{"compound": "PtSbSe", "space_group": "P213", "method": "r2SCAN", "a-axis lattice constant [Å]": 6.391, "measured": "a = 6.33 Å"}
{"compound": "NaBi2TaO6", "space_group": "R3, No. 146", "system": "substitutional Zr impurity at the Ta site (ZrTa), sublattice concentration 1/4", "method": "HSE06", "calculated largest E_g near the Fermi energy [eV]": 2.894, "calculated electronic gap between occupied and empty levels [eV]": 0.928, "net μ_spin per cell [Bohr magnetons]": 1, "largest atomic spin magnetic moment [Bohr magnetons]": 0.167}
{"compound": "double perovskite Sr2CoWO6", "space_group": "I4/m, No. 87", "method": "r2SCAN+rVV10", "remark": "not the ground state", "magnetic moment per atom [μB per atom]": 0.30}
{"compound": "SrCa2CuF8", "space_group": "P-1, No. 2", "system": "neutral Cu self-interstitial (Cu_i), 36-atom host supercell", "method": "LDA+U", "net μ_spin per cell [Bohr magnetons]": 2, "largest atomic spin magnetic moment [Bohr magnetons]": 0.517}
{"compound": "Hf3Zr2TiN6", "space_group": "P-3m1, No. 164", "system": "substitutional S impurity at the N site (SN) (site 2 of 3), sublattice concentration 1/24", "method": "r2SCAN+D3(BJ)", "remark": "doubtful: it includes the strain energy of another functional's geometry", "energy of substitution [eV]": 2.61}
{"compound": "AlGaSbAs", "space_group": "Cmmm", "method": "LDA", "remark": "doubtful: it includes the strain energy of another functional's geometry", "formation energy per atom [eV atom⁻¹]": -0.15}
{"compound": "ZrTeS4", "space_group": "C2/m", "system": "sheet, 1 layer", "method": "r2SCAN+D3(BJ)", "formation energy per atom [eV atom⁻¹]": -0.86}
{"compound": "Pt5Cu", "space_group": "Cmmm", "method": "PBEsol", "average DOS within approximately ±0.2 eV of the Fermi level [states/eV per atom]": 1.036}
{"compound": "GaAlSe3", "space_group": "C2/m, No. 12", "system": "two-dimensional crystal, 2L", "method": "r2SCAN+D4", "conduction band minimum below the vacuum level [eV]": 4.32}
{"compound": "Ca2Ni3GaSi4", "space_group": "P-4m2, No. 115", "system": "substitutional Sr impurity at the Ca site (SrCa), sublattice concentration 1/8", "method": "HSE06", "remark": "doubtful: the cells may differ in a second way, such as a distortion that only some of them made, so their differences needn't come from the stated change", "energy of substitution [eV]": 0.39}
{"compound": "ZrSi2", "space_group": "Cmcm", "system": "(100) surface, 9.2 Å film", "method": "SCAN+rVV10", "remark": "doubtful: it includes the strain energy of another functional's geometry", "surface energy σ [J/m²]": 2.21}
{"compound": "HfTi2C2N", "space_group": "P3m1, No. 156", "system": "(11-20)-oriented surface, 7.8 Å thick layer", "method": "HSE06", "average DOS within approximately ±0.2 eV of the Fermi level [states/eV per atom]": 0.175}
{"compound": "MgTe", "space_group": "Pmmn, No. 59", "system": "(010)-oriented surface, 14.0 Å thick layer", "method": "SCAN+rVV10", "calculated direct band gap [eV]": 2.917, "measured": "bulk MgTe (F-43m): band gap = 3.67 eV (2 K)"}
{"compound": "Cs2NaTiCl6", "system": "(110) film, about 11 Å thick", "method": "SOGGA", "average DOS within approximately ±0.2 eV of the Fermi level [states/eV per atom]": 0.646, "electron spin polarization in an energy window around E_F [%]": 100, "largest atomic spin magnetic moment [Bohr magnetons]": 1.032}
{"compound": "RuCd6", "space_group": "Fm-3m", "method": "optB88-vdW", "average DOS within approximately ±0.4 eV of the Fermi level [states/eV per atom]": 0.434}
{"compound": "Hf2Zr5C7", "space_group": "R-3m, No. 166", "system": "neutral Zr-site vacancy (VZr) (site 1 of 3), 42-atom host supercell", "method": "r2SCAN+SOC", "average DOS within approximately ±0.4 eV of the Fermi level [states/eV per atom]": 0.262}
{"compound": "CaZn2GaAl", "space_group": "Imm2, No. 44", "system": "(100)-oriented surface, 12.2 Å thick layer", "method": "optB86b-vdW", "remark": "doubtful", "average DOS within approximately ±0.2 eV of the Fermi level [states/eV per atom]": 0.421}
{"compound": "Sr6ZnBi2", "space_group": "P-62m, No. 189", "method": "BEEF-vdW", "calculated band gap E_g [eV]": 0.00}
{"compound": "Sc4TiIn5", "space_group": "P4/mmm, No. 123", "system": "(110)-oriented surface, 4.4 Å thick layer", "method": "r2SCAN", "surface energy σ [J/m²]": 1.03}
{"compound": "BaY2NiO5", "space_group": "Immm, No. 71", "system": "(100)-oriented surface, 5.6 Å thick layer", "method": "r2SCAN", "remark": "not the ground state", "conduction band minimum below the vacuum level [eV]": 1.90}
{"compound": "Zr2PdNiCu2In2", "space_group": "P-4m2, No. 115", "system": "substitutional Li impurity at the Cu site (LiCu) (site 2 of 2), sublattice concentration 1/8", "method": "PBEsol", "energy of substitution [eV]": -0.27}
{"compound": "Ba3NiSb2O9", "space_group": "P-3m1, No. 164", "system": "neutral Ba-site vacancy (VBa) (site 1 of 2), 30-atom host supercell", "method": "r2SCANh", "calculated electronic gap between occupied and empty levels [eV]": 0.000, "net μ_spin per cell [Bohr magnetons]": 2, "largest atomic spin magnetic moment [Bohr magnetons]": 1.583}
{"compound": "Hf3Cu2Zn9", "space_group": "C2/m, No. 12", "system": "neutral O interstitial (O_i), 28-atom host supercell", "method": "BEEF-vdW", "average DOS within approximately ±0.4 eV of the Fermi level [states/eV per atom]": 0.392}
{"compound": "Hf3NbMo2N6", "space_group": "R3, No. 146", "system": "substitutional W impurity at the Hf site (WHf) (site 3 of 3), sublattice concentration 1/12", "method": "r2SCAN", "remark": "doubtful", "energy of substitution [eV]": 2.50}